B2 YTl was studied in DFT (r2SCAN), where its calculated band gap equals 0.00 eV.
Within DFT (r2SCAN), La2CuZn3Ge4 (space group No. 115) is found to have a calculated band gap of 0.00 eV.
KAsS3 (space group No. 4) was studied in hybrid DFT (HSE06), where its calculated band gap equals 2.67 eV.
Within hybrid DFT (HSE06), RbYVCl6 (space group No. 163) is found to have a calculated band gap of 4.17 eV.
Within r2SCAN+rVV10, C10H10ClNO3 (space group P-1) is found to have a calculated band gap of 2.42 eV.
PbGe(PO4)2 (space group No. 15) was studied in hybrid DFT (HSE06), where its calculated band gap equals 5.89 eV.
Within hybrid DFT (HSE06), Y6GeSe2S3 (space group C2/m) is found to have a calculated band gap of 0.00 eV.
Within hybrid DFT (HSE06), Li2CaNiH8 (space group No. 164) is found to have a calculated band gap of 0.74 eV.
Within hybrid DFT (HSE06), AgNb4S8 (space group No. 160) is found to have a calculated band gap of 0.00 eV.
Within hybrid DFT (HSE06), CuInS2 (space group No. 33) is found to have a calculated band gap of 1.22 eV. Experimentally, CuInS2 (phase not stated) has a band gap of 1.55 eV (77 K).
Within hybrid DFT (HSE06), Rb2MgZn2S4 (space group No. 12) is found to have a calculated band gap of 3.75 eV.
Within hybrid DFT (HSE06), Ba3Au2Sb2 (space group C2/m) is found to have a calculated band gap of 0.00 eV.
Within hybrid DFT (HSE06), SrBeF4 (space group No. 14) is found to have a calculated band gap of 9.99 eV.
BiI3 (space group No. 162) was studied in hybrid DFT (HSE06), where its calculated band gap equals 2.88 eV. When BiI3 (R-3) is measured, the band gap is 1.73 eV.
Ag5Cu3HP4O16 (space group No. 15) was studied in r2SCAN+U, where its calculated band gap equals 1.35 eV.
LiHoP4O12 (space group No. 15) was studied in hybrid DFT (HSE06) (remark: 4f levels left out), where its calculated band gap equals 8.10 eV.
CaTeO3 (space group No. 14) was studied in DFT (r2SCAN), where its calculated band gap equals 3.60 eV.
AgGaSeS (space group No. 24) was studied in hybrid DFT (HSE06), where its calculated band gap equals 1.87 eV. In experiments on AgGaSeS (alloy, I-42d), the band gap is 2.33 eV (nanostructure, UV-vis absorption edge extrapolation).
K4Na2AsP (space group No. 187) was studied in hybrid DFT (HSE06), where its calculated band gap equals 0.89 eV.
Pb(SCN)2 (space group No. 15) was studied in hybrid DFT (HSE06), where its calculated band gap equals 3.40 eV.
Within hybrid DFT (HSE06), Cu2Mg3(PO4)3 (space group No. 15) is found to have a calculated band gap of 2.39 eV.
Within r2SCAN+rVV10, CsNdZnTe3 (space group Cmcm) (remark: 4f levels left out) is found to have a calculated band gap of 1.63 eV.
Within hybrid DFT (HSE06), LiFe5O8 (space group P4332) is found to have a calculated band gap of 3.07 eV. In experiments on Li0.5Fe2.5O4 (alloy, spinel), the optical gap is 2.4 eV (absorption edge, (111) epitaxial film on Al2O3 (0001)).
Within DFT (r2SCAN), Zr3Pd3Sb4 (space group No. 220) is found to have a calculated band gap of 0.69 eV.